Simulation summary

## InSb2S4Cl (space group C2/m)
hybrid DFT (HSE06) results
calculated VBM–CBM gap: 2.2 eV
expt.: band gap 1.8 eV (UV-vis diffuse reflectance)

## MgHgZn2S4 (space group I-42m)
DFT (r2SCAN) results
phonon thermal conductivity κph in the direction where it is highest, from the Boltzmann equation with r2SCAN at 300 K: 3.96 W/(m·K)